{"formula": "Li2InSn", "sg": "Fm-3m", "case": "at 2 GPa", "xc": "PBEsol", "remark": "without LO-TO splitting", "top zone-centre optical mode [1/cm]": 312}
{"formula": "indium arsenide", "case": "under +6.75% shear between [001] and [110]", "xc": "PBE+D3(BJ)", "remark": "without LO-TO splitting", "top zone-centre optical mode [1/cm]": 214, "expt.": "unstrained InAs (F-43m): highest zone-centre phonon 215 cm⁻¹ (polycrystal, far-infrared reflectivity)"}
{"formula": "Bi6TeSe5", "sg": "P3m1", "xc": "PET-OMAD-S+D3(BJ) (machine-learned potential)", "remark": "without LO-TO splitting", "top zone-centre optical mode [1/cm]": 169}
{"formula": "Sc3SnGe", "sg": "Pm-3m", "xc": "PBE", "remark": "without LO-TO splitting", "top zone-centre optical mode [1/cm]": 377}